1. Zr3SiO8 [R-3m]: revPBE volume 10.7 Å³ per atom
2. cadmium sulfide (CdS) [#186]: DFT-PBE volume 26.1 Å³ per atom [measured: CdS (F-43m): volume = 24.81 Å³/atom (diffraction)]